Computed values

At the SevenNet-l3i5 (machine-learned potential) level, SrAuGa3 (I4mm) shows an elastic stiffness coefficient c44 of 14.53 GPa, a Hill-averaged Poisson ratio of 0.389, a polycrystalline P-wave velocity of 3.163 km s⁻¹, a transverse acoustic velocity v_T in polycrystalline form of 1.347 km s⁻¹ and an elastic Debye temperature θ_D of 162.0 K.
At the SevenNet-0 (machine-learned potential) level, RbRhO2 (R-3m) shows an elastic stiffness coefficient c44 of 27.79 GPa, a Hill-averaged Poisson ratio of 0.319, a polycrystalline P-wave velocity of 4.829 km s⁻¹, a transverse acoustic velocity v_T in polycrystalline form of 2.490 km s⁻¹ and an elastic Debye temperature θ_D of 341.5 K.
According to PET-OMat-S (machine-learned potential), WHfMoO6 (P312) has an elastic stiffness coefficient c44 of 123.4 GPa, a Hill-averaged Poisson ratio of 0.315, a polycrystalline P-wave velocity of 6.190 km s⁻¹, a transverse acoustic velocity v_T in polycrystalline form of 3.215 km s⁻¹ and an elastic Debye temperature θ_D of 466.2 K.
At the PET-OMAD-S (machine-learned potential) level, SrScGa (P4/nmm) shows an elastic stiffness coefficient c44 of 15.15 GPa, a Hill-averaged Poisson ratio of 0.276, a polycrystalline P-wave velocity of 3.967 km s⁻¹, a transverse acoustic velocity v_T in polycrystalline form of 2.206 km s⁻¹ and an elastic Debye temperature θ_D of 242.0 K.
At the PET-OMAD-S (machine-learned potential) level, SnSi6C7 (R3m) shows an elastic stiffness coefficient c44 of 120.5 GPa, a Hill-averaged Poisson ratio of 0.199, a Vickers hardness H_V from an empirical formula of 22.50 GPa, a polycrystalline P-wave velocity of 9.990 km s⁻¹, a transverse acoustic velocity v_T in polycrystalline form of 6.127 km s⁻¹ and an elastic Debye temperature θ_D of 902.7 K.
At the SevenNet-0 (machine-learned potential) level, TiTa2SiC4 (P3m1) shows an elastic stiffness coefficient c44 of 34.48 GPa, a Hill-averaged Poisson ratio of 0.388, a polycrystalline P-wave velocity of 5.893 km s⁻¹, a transverse acoustic velocity v_T in polycrystalline form of 2.523 km s⁻¹ and an elastic Debye temperature θ_D of 362.4 K.
According to MACE-MPA-0 (machine-learned potential), ScTiP2 (R-3m) has an elastic stiffness coefficient c44 of 123.5 GPa, a Hill-averaged Poisson ratio of 0.193, a polycrystalline P-wave velocity of 8.039 km s⁻¹, a transverse acoustic velocity v_T in polycrystalline form of 4.960 km s⁻¹ and an elastic Debye temperature θ_D of 637.3 K.
At the CHGNet 0.3.0 (machine-learned potential) level, Na2Fe2OSe2 (I4/mmm) shows an elastic stiffness coefficient c44 of 5.43 GPa, a Hill-averaged Poisson ratio of 0.395, a polycrystalline P-wave velocity of 3.919 km s⁻¹, a transverse acoustic velocity v_T in polycrystalline form of 1.631 km s⁻¹ and an elastic Debye temperature θ_D of 208.6 K. As measured, it has a Debye temperature of 277 K (polycrystal, calorimetric, T^3 term of low-temperature heat capacity).
At the PBEsol level, disodium hexafluorotitanate (P-31m) shows an elastic stiffness coefficient c44 of 31.23 GPa, a maximum zone-centre vibrational frequency of the computational cell of 589.9 1/cm, a Hill-averaged Poisson ratio of 0.268, a polycrystalline P-wave velocity of 5.097 km s⁻¹, a transverse acoustic velocity v_T in polycrystalline form of 2.870 km s⁻¹ and an elastic Debye temperature θ_D of 404.4 K.
At the PET-MAD-S 1.6 (machine-learned potential) level, Zr2AgAuZn2 (P-6m2) shows an elastic stiffness coefficient c44 of 37.09 GPa, a Hill-averaged Poisson ratio of 0.329, a polycrystalline P-wave velocity of 4.049 km s⁻¹, a transverse acoustic velocity v_T in polycrystalline form of 2.042 km s⁻¹ and an elastic Debye temperature θ_D of 260.6 K.
At the PBEsol level, CaMgLaAg (F-43m) shows an elastic stiffness coefficient c44 of 24.74 GPa, a direction-averaged ω_p of 2.917 eV, a direction-averaged ρλ of 24.27 10⁻¹⁶ Ω m², a Hill-averaged Poisson ratio of 0.297, a polycrystalline P-wave velocity of 3.731 km s⁻¹ and a transverse acoustic velocity v_T in polycrystalline form of 2.004 km s⁻¹.
At the PET-OMAD-S (machine-learned potential) level, Zr4Mo (I4/m) shows an elastic stiffness coefficient c44 of 29.05 GPa, a Hill-averaged Poisson ratio of 0.362, a polycrystalline P-wave velocity of 4.145 km s⁻¹, a transverse acoustic velocity v_T in polycrystalline form of 1.928 km s⁻¹ and an elastic Debye temperature θ_D of 235.7 K.
At the PET-MAD-S 1.6+D3(BJ) (machine-learned potential) level, Mg2Ga2Se5 (P-3m1) shows an elastic stiffness coefficient c44 of 14.78 GPa and a Hill-averaged Poisson ratio of 0.225.
According to PET-OMAD-S (machine-learned potential), CuPt-ordered In2AsSb (R3m) has an elastic stiffness coefficient c44 of 19.54 GPa, a Hill-averaged Poisson ratio of 0.290, a Vickers hardness H_V from an empirical formula of 3.311 GPa, a polycrystalline P-wave velocity of 3.626 km s⁻¹, a transverse acoustic velocity v_T in polycrystalline form of 1.972 km s⁻¹ and an elastic Debye temperature θ_D of 207.6 K.
According to PBEsol, GaPbO3 (P-31m) has an elastic stiffness coefficient c44 of 10.71 GPa, a Hill-averaged Poisson ratio of 0.342, a polycrystalline P-wave velocity of 3.991 km s⁻¹, a transverse acoustic velocity v_T in polycrystalline form of 1.958 km s⁻¹ and an elastic Debye temperature θ_D of 260.1 K.
At the PET-OMat-S (machine-learned potential) level, HfPd6In (P4/mmm) shows an elastic stiffness coefficient c44 of 82.32 GPa, a Hill-averaged Poisson ratio of 0.320, a polycrystalline P-wave velocity of 4.483 km s⁻¹, a transverse acoustic velocity v_T in polycrystalline form of 2.306 km s⁻¹ and an elastic Debye temperature θ_D of 303.3 K.
At the PET-OMat-S (machine-learned potential) level, Ti2Mo2Rh (I4/mmm) shows an elastic stiffness coefficient c44 of 78.59 GPa, a Hill-averaged Poisson ratio of 0.309, a polycrystalline P-wave velocity of 6.033 km s⁻¹, a transverse acoustic velocity v_T in polycrystalline form of 3.174 km s⁻¹ and an elastic Debye temperature θ_D of 424.1 K.
According to PET-OMAD-S (machine-learned potential), CsRbY2Se4 (P-6m2) has an elastic stiffness coefficient c44 of 23.08 GPa, a Hill-averaged Poisson ratio of 0.254, a polycrystalline P-wave velocity of 3.697 km s⁻¹, a transverse acoustic velocity v_T in polycrystalline form of 2.124 km s⁻¹ and an elastic Debye temperature θ_D of 225.3 K.
At the MACE-MPA-0 (machine-learned potential) level, CdZn2STe2 (I-4m2) shows an elastic stiffness coefficient c44 of 22.68 GPa, a Hill-averaged Poisson ratio of 0.328, a polycrystalline P-wave velocity of 3.639 km s⁻¹, a transverse acoustic velocity v_T in polycrystalline form of 1.840 km s⁻¹ and an elastic Debye temperature θ_D of 200.9 K.
At the PET-OMat-S (machine-learned potential) level, HfTiSi (I4/mmm) shows an elastic stiffness coefficient c44 of 85.91 GPa and a Hill-averaged Poisson ratio of 0.276.
At the PET-MAD-S 1.6 (machine-learned potential) level, Zr2Mo3N5 (P-6m2) shows an elastic stiffness coefficient c44 of 99.96 GPa, a Hill-averaged Poisson ratio of 0.275, a polycrystalline P-wave velocity of 7.186 km s⁻¹, a transverse acoustic velocity v_T in polycrystalline form of 4.002 km s⁻¹ and an elastic Debye temperature θ_D of 597.2 K.
According to PBEsol, BaYNO (P4/mmm) has an elastic stiffness coefficient c44 of 56.96 GPa, a Hill-averaged Poisson ratio of 0.250, a polycrystalline P-wave velocity of 5.752 km s⁻¹, a transverse acoustic velocity v_T in polycrystalline form of 3.319 km s⁻¹ and an elastic Debye temperature θ_D of 420.5 K.
At the SevenNet-0 (machine-learned potential) level, Ag6TeO6 (R-3) (remark: doubtful: it relaxed to a cell whose proportions differ from the given one's by over 8%) shows an elastic stiffness coefficient c44 of 16.98 GPa, a Hill-averaged Poisson ratio of 0.388, a polycrystalline P-wave velocity of 2.858 km s⁻¹, a transverse acoustic velocity v_T in polycrystalline form of 1.225 km s⁻¹ and an elastic Debye temperature θ_D of 165.4 K.
According to MACE-MPA-0 (machine-learned potential), LiYTe2 (P-3m1) has an elastic stiffness coefficient c44 of 7.62 GPa, a Hill-averaged Poisson ratio of 0.267, a polycrystalline P-wave velocity of 2.948 km s⁻¹, a transverse acoustic velocity v_T in polycrystalline form of 1.662 km s⁻¹ and an elastic Debye temperature θ_D of 179.4 K.
According to PBEsol, ScTiN (P-6m2) has an elastic stiffness coefficient c44 of 51.66 GPa, a Hill-averaged Poisson ratio of 0.238, a polycrystalline P-wave velocity of 7.501 km s⁻¹, a transverse acoustic velocity v_T in polycrystalline form of 4.397 km s⁻¹ and an elastic Debye temperature θ_D of 608.9 K.
According to PET-OMat-S (machine-learned potential), YCuBC (P4/nmm) has an elastic stiffness coefficient c44 of 73.08 GPa, a Hill-averaged Poisson ratio of 0.258, a polycrystalline P-wave velocity of 6.515 km s⁻¹, a transverse acoustic velocity v_T in polycrystalline form of 3.722 km s⁻¹ and an elastic Debye temperature θ_D of 529.2 K.
At the PET-OMat-S (machine-learned potential) level, Sc3Pt2Zn (P4/mmm) shows an elastic stiffness coefficient c44 of 53.31 GPa, a Hill-averaged Poisson ratio of 0.318, a polycrystalline P-wave velocity of 4.336 km s⁻¹, a transverse acoustic velocity v_T in polycrystalline form of 2.241 km s⁻¹ and an elastic Debye temperature θ_D of 283.6 K.
At the PET-OMAD-S (machine-learned potential) level, Na2InGaSe4 (I-4) shows an elastic stiffness coefficient c44 of 12.38 GPa, a Hill-averaged Poisson ratio of 0.385, a polycrystalline P-wave velocity of 2.901 km s⁻¹, a transverse acoustic velocity v_T in polycrystalline form of 1.255 km s⁻¹ and an elastic Debye temperature θ_D of 139.1 K.
According to PET-OMAD-S (machine-learned potential), Zr4SiC2P (P-6m2) has an elastic stiffness coefficient c44 of 136.2 GPa, a Hill-averaged Poisson ratio of 0.242, a polycrystalline P-wave velocity of 6.958 km s⁻¹, a transverse acoustic velocity v_T in polycrystalline form of 4.060 km s⁻¹ and an elastic Debye temperature θ_D of 536.9 K.
According to PET-MAD-S 1.6 (machine-learned potential), BaAl2Po4 (I422) has an elastic stiffness coefficient c44 of 15.91 GPa, a Hill-averaged Poisson ratio of 0.241, a polycrystalline P-wave velocity of 2.510 km s⁻¹, a transverse acoustic velocity v_T in polycrystalline form of 1.465 km s⁻¹ and an elastic Debye temperature θ_D of 143.0 K.
According to PET-OMat-S (machine-learned potential), BeAl2Te4 (I-4) has an elastic stiffness coefficient c44 of 28.67 GPa, a Hill-averaged Poisson ratio of 0.229, a polycrystalline P-wave velocity of 3.719 km s⁻¹, a transverse acoustic velocity v_T in polycrystalline form of 2.206 km s⁻¹ and an elastic Debye temperature θ_D of 235.3 K.
At the MACE-MPA-0 (machine-learned potential) level, GaAl4Sb5 (I-4m2) shows an elastic stiffness coefficient c44 of 33.38 GPa, a Hill-averaged Poisson ratio of 0.293, a Vickers hardness H_V from an empirical formula of 3.828 GPa, a polycrystalline P-wave velocity of 4.452 km s⁻¹, a transverse acoustic velocity v_T in polycrystalline form of 2.408 km s⁻¹ and an elastic Debye temperature θ_D of 257.9 K.